Calculated properties

With revPBE+D3(BJ), we obtain for Cd4TeSe3 (space group P-43m, cubic) a theoretical bandgap energy of 0.62 eV. Calculations on a two-dimensional crystal of MgSbSe3 (space group R-3, rhombohedral) (2-layer) with HSE06 yield a theoretical bandgap energy of 1.74 eV. With HSE06, we obtain for Ca2ZnN2 (space group I4/mmm) a theoretical bandgap energy of 1.62 eV. In the lab, it shows an optical gap of 1.6 eV (roughly, an indirect gap, at 300 K, by diffuse reflectance, on a polycrystal). With PBE, we obtain for the (11-20) facet of TiCuAl3 (space group P3m1, trigonal) (slab thickness = 4.2 Å) a theoretical bandgap energy of 0.00 eV. With PBE+D3, we obtain for the (11-20) facet of GaAlN2 (space group P3m1, trigonal) (slab thickness = 4.7 Å) a theoretical bandgap energy of 1.61 eV. Calculations on the (10-10) surface of In6SbAs2P3 (space group P31m) (13.0 Å film) with r2SCAN yield a theoretical bandgap energy of 1.17 eV. With PBEsol, we obtain for the (010) surface of SiSn (space group Cm) (6.3 Å film, hydrogen-capped) a theoretical bandgap energy of 1.19 eV. Calculations on WMoS3Se (space group Cm, monoclinic) with HSE06@PBE yield a theoretical bandgap energy of 1.26 eV.